{"compound": "delafossite LaCuO2", "system": "-2.4% biaxial strain in the (0001) plane", "method": "hybrid DFT (HSE06)", "lattice constant a [Å]": 3.743, "lattice constant c [Å]": 17.34, "density [g/cm³]": 5.552, "mean distance to the nearest neighbour [Å]": 1.962, "shortest distance from La to its first shell of neighbours [Å]": 2.415, "longest distance from La to its first shell of neighbours [Å]": 2.415, "experiment": "unstrained LaCuO2 (delafossite, R-3m): a = 3.833, c = 17.092 Å"}
{"compound": "body-centered cubic Na", "system": "-2.25% biaxial strain in the (111) plane", "method": "DFT (r2SCAN)", "density of states within about 0.2 eV of the Fermi level [states/eV per atom]": 0.437, "mean Fermi velocity [10⁵ m/s]": 11.24, "Drude plasma energy (mean over directions) [eV]": 6.185, "Drude plasma energy (in the basal plane) [eV]": 6.192, "Drude plasma energy (along c) [eV]": 6.170, "resistivity times mean free path, ρλ (mean over directions) [10⁻¹⁶ Ω m²]": 14.05, "experiment": "unstrained Na (Im-3m): plasma energy = 5.7 eV (Drude fit to optical data), plasma energy = 5.91 eV (from optical plasma edge, core polarisation neglected); unstrained Na (bcc, Im-3m): plasma energy = 5.71 eV (optical)"}